Q: What does rVV10 give for In2AlGaSe4 (I-42m)?
A: The density of states within about 0.2 eV of the Fermi energy is 0.041 states/eV per atom.

Q: What does HSE06 give for Al4BSb5 (R3m) (remark: doubtful)?
A: The calculated bandgap is 0.2 eV.

Task: estimate the r²SCAN result for FePt3 (I4/mmm).
Answer: D_calc 18.09 g/cm³, avg. NN distance rNN 2.748 Å, a 3.896 Å, lattice parameter c 7.753 Å and average nearest-neighbor distance at the 12-coordinate Pt site 2.750 Å
Experiment gives FePt3 (isoferroplatinum, Pm-3m) a density of 18.41 g/cm³ (calculated from X-ray cell).

Q: What does PBEsol give for Cu2CdGeTe4 (I-42m) (under an applied pressure of 2 GPa) (remark: without LO-TO splitting)?
A: The highest-frequency Γ mode without LO–TO splitting is 232 cm⁻¹.

Task: estimate the PET-OMat-S (machine-learned potential) result for C54 TiGe2 (+1% (100) biaxial strain).
Answer: E_strained − E_unstrained 2.641 meV per atom and mean in-plane stress (negative in compression) 2.594 GPa

Task: estimate the TASK result for Na2YBiTe3Se (Pm) (+2% (010) biaxial strain).
Answer: calculated bandgap 2.5 eV

Q: What does mBEEF give for Fe2TaGe (Fm-3m)?
A: The heat of formation is -0.2 eV per atom.

Task: estimate the r²SCAN result for NaBaAgSnTe2S2 (C2).
Answer: relative permittivity εr (electronic contribution, averaged over directions) 6.092 and n∞ (orientational average) 2.468

Q: What does EAM (force field) give for L12 ZrPt3 (Pm-3m) (-1.5% (001) biaxial strain) (remark: without LO-TO splitting)?
A: The highest-frequency Γ mode without LO–TO splitting is 181 cm⁻¹.

Q: What does r²SCAN give for RbAlSbH (P3m1)?
A: The D_calc is 3.638 g/cm³, the avg. NN distance rNN is 2.189 Å, the a is 4.428 Å, the lattice parameter c is 6.324 Å and the average Al-site bond length (first coordination sphere) is 1.647 Å.

Q: What does r²SCAN give for Ti2O (Pnnm)?
A: The λ is 0.186 and the electron mean free path λ (300 K) is 9.468 nm.

Task: estimate the rVV10 result for AlAs (P4/nmm) (remark: without LO-TO splitting).
Answer: highest-frequency Γ mode without LO–TO splitting 377 cm⁻¹
In experiments on AlAs (zinc blende, F-43m), the highest zone-centre phonon is 363 cm⁻¹ (Raman).

Q: What does HSE06 give for MgAlIn2 (I-4m2) (+1.5% (001) biaxial strain)?
A: The calculated bandgap is 0.0 eV.

Task: estimate the LDA result for CsRbLi2Se2 (P4mm).
Answer: mean atomic volume 26 Å³ per atom

Q: What does r²SCAN give for SrPH (R3m)?
A: The hole conductivity effective mass (directional harmonic mean) is 0.352 m_0.

Task: estimate the PBEsol result for Rb5HBr3F (Cm) (lattice fixed to that of Cs5HBr3F) (remark: without LO-TO splitting).
Answer: highest-frequency Γ mode without LO–TO splitting 487 cm⁻¹